Q: What does r²SCAN give for CsRb3K2As2 (P3m1) (-2% uniaxial strain along [0001]) (remark: without LO-TO splitting)?
A: The maximum zone-center phonon frequency (no LO-TO splitting) is 125 cm^-1.

Q: What does MACE-MPA-0 (machine-learned potential) give for LuAu₂AgGa₂ intermetallic (P3̄m1) (remark: without LO-TO splitting)?
A: The maximum zone-center phonon frequency (no LO-TO splitting) is 163 cm^-1.

Task: estimate the GGA-PBEsol result for CaO₈SZr₂ (Cmmm) (remark: doubtful: two programs disagree under PBEsol; without LO-TO splitting).
Answer: maximum zone-center phonon frequency (no LO-TO splitting) 825 cm^-1

Q: What does PET-OMat-S (machine-learned potential) give for PtAl₇ intermetallic (C2/m) (remark: without LO-TO splitting)?
A: The maximum zone-center phonon frequency (no LO-TO splitting) is 359 cm^-1.

Q: What does GGA-PBEsol give for the lead ruthenium fluoride PbRuF₆ (R3̄) (keeping the PbMnF₆ lattice) (remark: without LO-TO splitting)?
A: The maximum zone-center phonon frequency (no LO-TO splitting) is 590 cm^-1.

Task: estimate the GGA-PBEsol result for Sc₃Hf₂AlRh₆ intermetallic (Immm) (ε_biax = -3.6% in the (010) plane, all other strains zero) (remark: without LO-TO splitting).
Answer: maximum zone-center phonon frequency (no LO-TO splitting) 319 cm^-1

Task: estimate the GFN1-xTB (tight binding) result for carbon (R3̄m) (ε_[0001] = +3.6%, uniaxial) (remark: doubtful: the k-mesh, or the interpolation on it, may be too coarse; without LO-TO splitting).
Answer: maximum zone-center phonon frequency (no LO-TO splitting) 1513 cm^-1
Measurements on unstrained C (diamond, Fd-3m) find a highest zone-centre phonon of 1332 cm⁻¹ (single crystal, Raman).

Task: estimate the r²SCAN result for mercury indium selenide (P4̄2m) (remark: without LO-TO splitting).
Answer: maximum zone-center phonon frequency (no LO-TO splitting) 208 cm^-1

Task: estimate the GGA-PBEsol result for Ag2TlInI4 (P2/m) (remark: without LO-TO splitting).
Answer: maximum zone-center phonon frequency (no LO-TO splitting) 98 cm^-1

Q: What does MACE-MPA-0 (machine-learned potential) give for Ba2LaTaO6 (R-3) (+2.4% biaxial strain in the (10-10) plane) (remark: without LO-TO splitting)?
A: The maximum zone-center phonon frequency (no LO-TO splitting) is 722 cm^-1.

Q: What does SevenNet-0 (machine-learned potential) give for the vanadium ruthenium cobalt silicide VRuCoSi₃ (R3m) (+1% (0001) biaxial strain) (remark: without LO-TO splitting)?
A: The maximum zone-center phonon frequency (no LO-TO splitting) is 312 cm^-1.

Q: What does HSE give for germanium disulfide (P3₁21) (-1.5% (0001) biaxial strain) (remark: without LO-TO splitting)?
A: The maximum zone-center phonon frequency (no LO-TO splitting) is 423 cm^-1.

Q: What does MACE-MPA-0 (machine-learned potential) give for CSbTi₆ (R3̄) (remark: without LO-TO splitting)?
A: The maximum zone-center phonon frequency (no LO-TO splitting) is 548 cm^-1.

Task: estimate the r²SCAN result for chalcopyrite AgInSe2 (I-42d) (-3% uniaxial strain along [110]) (remark: without LO-TO splitting).
Answer: maximum zone-center phonon frequency (no LO-TO splitting) 209 cm^-1
In the lab, unstrained AgInSe2 (I-42d) shows a highest zone-centre phonon of 219 cm⁻¹ (single crystal, polarised far-infrared reflectivity at room temperature).

Task: estimate the HSE result for the gold germanide Au₅Ge (C2/m) (remark: doubtful: it relaxed to a cell whose proportions differ from the given one's by over 8%; without LO-TO splitting).
Answer: maximum zone-center phonon frequency (no LO-TO splitting) 159 cm^-1

Q: What does rVV10 give for the indium bismuth sulfide InBiS₃ (Cmc2₁) (remark: without LO-TO splitting)?
A: The maximum zone-center phonon frequency (no LO-TO splitting) is 275 cm^-1.